Simulation summary

compound; space group; case; method; calculated energy gap [eV]; experiment
monoclinic InSe; C2/m; sheet, 4 layers; PBE+D3(BJ); 1.23; InSe (R3m): band gap = 1.39 eV (nanostructure, 7 layers, 300 K, Photoluminescence)